Calculated properties

cesium silver oxide CsAgO [I4/mmm, #139]
functional: DFT (r2SCAN)
theoretical band gap: 1.8 eV

tungsten molybdenum selenide W₃MoSe₁₂ [P4, #75]
functional: DFT-PBEsol
theoretical band gap: 0.4 eV

tantalum vanadium carbide Ta₂VC₃ [P3̄m1, #164], uniaxial strain ∥ [0001]: -0.8%
functional: optB88-vdW
theoretical band gap: 0.0 eV

lithium silver sulfide LiAgS [P4/nmm, #129]
functional: HSE06+D3(BJ)
theoretical band gap: 2.2 eV

antimony trisulfide [C2/m, #12]
functional: PBE+D3(BJ)-ATM
theoretical band gap: 0.8 eV
experiment: Sb2S3 (Pnma): band gap 1.63 eV (300 K, direct)

Nb2O5 [Pmmn]
functional: DFT (r2SCAN)
theoretical band gap: 2.8 eV
experiment: Nb2O5 (amorphous): band gap 3.4 eV

ZrTiSiGe [Pmm2, #25]
functional: optB86b-vdW
theoretical band gap: 0.0 eV

Ba₃BPO₃ [P6₃/mmc, #194], +1% isotropic strain within the (0001) plane
functional: HSE06@PBE
theoretical band gap: 2.1 eV

intermetallic CoAgCu₂ [P4/mmm, #123], pressurized to 2.5 GPa
functional: DFT-PBEsol
theoretical band gap: 0.0 eV

intermetallic TaNbW₂Mo₂ [Amm2, #38]
functional: DFT (r2SCAN)
theoretical band gap: 0.0 eV

TiSiN2O [Cc]
functional: DFT-PBEsol
theoretical band gap: 2.5 eV

diamond cubic silicon [Fd3̄m, #227]
functional: PBE0
theoretical band gap: 1.8 eV
experiment: band gap 1.12 eV (diamond cubic, 300 K, absorptance spectroscopy with Tauc analysis)

B20 cobalt monosilicide, +1% isotropic strain within the (111) plane
functional: DFT (r2SCAN)
theoretical band gap: 0.0 eV

NaBaHfBiO6 [F-43m]
functional: PBE0@PBE
theoretical band gap: 3.9 eV

Ge₃C [P3m1, #156], +2.4% (101̄0) biaxial strain, out-of-plane dimension fixed
functional: RPBE
theoretical band gap: 0.0 eV

zirconium germanate [Cmmm, #65], pressurized to 4.5 GPa
functional: HSE06@PBE
theoretical band gap: 3.3 eV

rock-salt cadmium selenide, uniaxial strain ∥ [111]: +1.2%
functional: DFT-PBEsol
theoretical band gap: 0.0 eV
experiment: unstrained CdSe (α, P63mc): band gap 1.74 eV (298 K)

ice XI (water)
functional: HSE06@PBE
theoretical band gap: 7.3 eV
experiment: H2O (ice, P63/mmc): optical gap 7.4 eV (ultraviolet absorption edge)

HgAsNI2 [Amm2], on the lattice of HgPNI2
functional: rev-vdW-DF2
theoretical band gap: 1.0 eV

Sn3Ge2SiN8 [Pm], -1.5% uniaxial strain along [100]
functional: HSE06@PBE
theoretical band gap: 2.0 eV

zinc fluoride [Fm3̄m, #225]
functional: PBE+D3
theoretical band gap: 3.3 eV
experiment: ZnF2 (P42/mnm): band gap 7.0 eV

WMoS₂Se₂ [P6̄m2, #187], +1% isotropic strain within the (0001) plane
functional: GW (G0W0 from PBEsol)
theoretical band gap: 0.9 eV
experiment: WMoS2Se2 (alloy, P63/mmc): optical gap 1.74 eV (nanostructure, UV-Vis absorbance)

zinc-blende AlP [F-43m], -1.6% biaxial strain in the (001) plane
functional: DFT (r2SCAN)
theoretical band gap: 1.8 eV
experiment: unstrained AlP (F-43m): band gap 2.45 eV (300 K, indirect absorption edge)

cadmium magnesium telluride CdMg₃Te₄ [P4̄m2, #115]
functional: PBEsol0
theoretical band gap: 3.4 eV
experiment: CdMg3Te4 (alloy, F-43m): band gap 2.8 eV (film)